Calculated properties

We ran r2SCAN on C49 zirconium disilicide and found that its cell volume per atom is 16.7 Å3/atom. Experimentally, it has a volume of 16.79 Å³/atom (diffraction).
We ran optB88-vdW on monoclinic Sr2Sn4Te5S in C2/m, No. 12 and found that its formation enthalpy is -0.84 eV per atom.
When Sr2ScPO6 in I4/mmm (on the lattice of Sr2ScSbO6) is calculated with PBEsol, the calculated band gap E_g is 3.10 eV.
When orthorhombic BaSrCuAs2 in Cmc21, No. 36 is calculated with LDA, the cell volume per atom is 26.2 Å3/atom.